First-principles data

OFR2 predicts that Mn2NiCu [I4/mmm] has a largest local moment of 3.16 μB, a net magnetization of 0.00 T, an unsigned degree of spin polarisation at EF of 0.00 % and a min(E_non-FM) − EFM of -185 meV per magnetic atom.
r²SCAN gives Co1 Mg1 S3 Sn1 [Pnma] a volume of 22.2 Å3/atom.
r2SCAN+rVV10 gives Hg2 Sc1 Sn1 [I4/mmm] a magnetic moment per atom of 0.00 μB per atom.
r²SCAN gives Cs1 F20 H4 K2 N1 Si2 [P2₁] a shear modulus μ of 4 GPa and an elastic modulus (E) of 10 GPa.
r2SCAN+rVV10 gives As1 Bi1 Ga2 Sr1 [P2/m] a magnetic moment per atom of 0.00 μB per atom.
r²SCAN gives Co1 Mn2 Pt1 [P4/mmm] a magnetic moment per atom of 2.27 μB per atom.
r²SCAN predicts that the (101) facet of Mn1 Si1 Zr4 [P4/mcc] has a γ_surf of 1.84 J/m^2.
HSE06 predicts that Cu2 Fe1 O7 Sc3 [R3m] has a magnetic moment per atom of 0.00 μB per atom.
r²SCAN predicts that TiMo6Mn [R-3m] has a magnetic moment per atom of 0.21 μB per atom.
r²SCAN gives C4 Ni6 Sr5 [C2/m] a volume of 18.3 Å3/atom.
r²SCAN gives As1 Fe1 Ge2 Ni2 [Pnma] a shear modulus μ of 64 GPa and an elastic modulus (E) of 163 GPa.
SCAN predicts that B2 Ba1 C4 [C2] has a heat of formation of -0.30 eV per atom.
PBEsol+DMFT at 600 K with U = 6.3 eV and a fixed double counting, paramagnetic gives Co1 Pd1 [P4/mmm] (u: 6.3, double counting: fixed, kelvin: 600) a band gap of the paramagnetic state from DMFT of 0.0 eV, a DMFT long-time local moment along one axis in the paramagnetic state, maximum over sites of 1.80 μB and a largest unscreened (instantaneous) local moment along one axis within DMFT of 1.96 μB. In experiments on Pd0.5Co0.5 (alloy), the band gap is 0 eV (metallic, no gap).
r²SCAN gives Co1 In1 Sn2 [Imma] a largest local moment of 1.07 μB, a net magnetization of 0.00 T, an unsigned degree of spin polarisation at EF of 0.00 % and a min(E_non-FM) − EFM of -14 meV per magnetic atom.
r²SCAN predicts that Co1 Pd2 Zr1 [P4/mmm] has a density ρ of 9.99 g cm⁻³, a formation energy with respect to competing phases of 145 meV/atom, an atomisation energy per atom of 5.15 eV per atom and an electronic density of states at the Fermi level N(EF) of 0.42 per eV per atom.
r²SCAN gives B4 Ir1 Os3 [P-6m2] a volume of 10.4 Å3/atom.
r²SCAN gives the (11-20) facet of Al1 Co3 Fe1 Ga1 Sc1 Ti1 [R3m] a work function Φ of 4.32 eV.
r²SCAN gives Pt1 Sn3 Ta2 [P-4m2] a density ρ of 12.22 g cm⁻³, a formation energy with respect to competing phases of 408 meV/atom, an atomisation energy per atom of 5.11 eV per atom and an electronic density of states at the Fermi level N(EF) of 0.79 per eV per atom.
r²SCAN predicts that Zr₃N₄ (zirconium(IV) nitride) [C2/m] has a volume of 13.6 Å3/atom. In the lab, Zr3N4 (I-43d) shows a volume of 10.94 Å³/atom (diffraction).
a learned potential, on a structure that the potential relaxed and DFT didn't gives H5 Sr1 Ta3 [P4/nmm] a mean atomic volume of the structure optimised with a machine-learned potential and not with DFT of 11.15 Å3/atom, a MLIP formation energy (MLIP-relaxed structure, no DFT relaxation) of -0.227 eV per atom and an energy relative to competing phases from a machine-learning potential, on a geometry optimized with the potential but not with DFT of 122 meV/atom.
r²SCAN gives Ba1 Hf1 Te2 [Cmcm] a heat of formation of -1.38 eV per atom.
r²SCAN predicts that C6 Co8 Sn3 Ti9 [P4/mmm] has a volume of 12.0 Å3/atom.
HSE06 predicts that Co1 Ni3 O4 [Cmmm] has a calculated lowest direct bandgap of 4.14 eV, a density ρ of 6.73 g cm⁻³ and a formation energy with respect to competing phases of 12 meV/atom.
r2SCAN+rVV10 predicts that Cu2Ta2Se5 [P312] has a density ρ of 8.18 g cm⁻³, a formation energy with respect to competing phases of 72 meV/atom, an atomisation energy per atom of 4.92 eV per atom and an electronic density of states at the Fermi level N(EF) of 0.47 per eV per atom.
r2SCAN+rVV10 gives O4 S1 Si1 [P1] a heat of formation of -2.04 eV per atom.
r²SCAN predicts that Co4 Li1 Si8 [Pm-3m] has a heat of formation of -0.38 eV per atom.
r2SCAN+rVV10 gives In2 Si1 Te5 [P-1] (nonmagnetic calculation) a heat of formation of -0.25 eV per atom.
r2SCAN+rVV10 predicts that the (100) surface of K2CuP [Cmcm] has a γ_surf of 0.38 J/m^2.
r²SCAN gives Ga2 Hf1 O5 [P6₃/mmc] a density ρ of 7.08 g cm⁻³, a formation energy with respect to competing phases of 287 meV/atom and an atomisation energy per atom of 5.72 eV per atom.
r2SCAN+U gives Ca1 Fe1 O2 [R-3m] (remark: the magnetic order is undecided) a magnetic moment per atom of 0.00 μB per atom.
HSE06 predicts that Ga1 Mg1 N3 Zn2 [Cm] has a calculated lowest direct bandgap of 1.87 eV.
PBEsol+DMFT at 600 K with no U on the anions, paramagnetic gives monoclinic cupric oxide (double counting: following, bands: pbesol, kelvin: 600) a correlation-induced mass enhancement calculated with DMFT of 1.14, a DMFT Sommerfeld coefficient per mole of formula units of 2.3 mJ/(mol K²), a DMFT long-time local moment along one axis in the paramagnetic state, maximum over sites of 0.07 μB and a largest unscreened (instantaneous) local moment along one axis within DMFT of 0.63 μB.